DFT results

Compound  Symmetry  System  Theory  Remark  Result  experiment
Hf₃TiN₂  Amm2  +1% biaxial strain in the (001) plane  rSCAN  -  density of states within about 0.2 eV of the Fermi energy 0.429 states/eV per atom  -
SmCoSi  P4/nmm  -  PBEsol+DMFT  -  largest persistent d-electron local moment in the paramagnet 0.197 μB; maximum instantaneous local moment of a d shell 1.392 μB; quasiparticle mass renormalisation 1.208  -
CuAu-type NbIr  -  -2.4% biaxial strain in the (100) plane  vdW-DF3-opt2  -  volume per atom 15.4 Å^3/atom  unstrained NbIr (P4/mmm): volume 15.66 Å³/atom (diffraction)
Ba₂MgN₆Ge₆O₆  R3̄  -  mBJ  -  electron band mass 0.53 m0  -
Bi₂Si₂O₇  Fd3̄m  -  DFT (LDA)  doubtful: it includes the strain energy of another functional's geometry  enthalpy of formation -2.29 eV atom⁻¹  -
Pb₄SSe₂Te  P2/m  -  TPSSh  -  theoretical lowest direct band-gap energy E_dir 0.629 eV  -
Mn₂PtNiN  P4/mmm  at 10 GPa  DFT-PBEsol  -  volume per atom 10.6 Å^3/atom  -
In₇P₃As₃Sb  Imm2  +2.25% shear strain between [100] and [001]  GW (G₀W₀@r²SCAN)  -  theoretical VBM–CBM gap 0.43 eV  -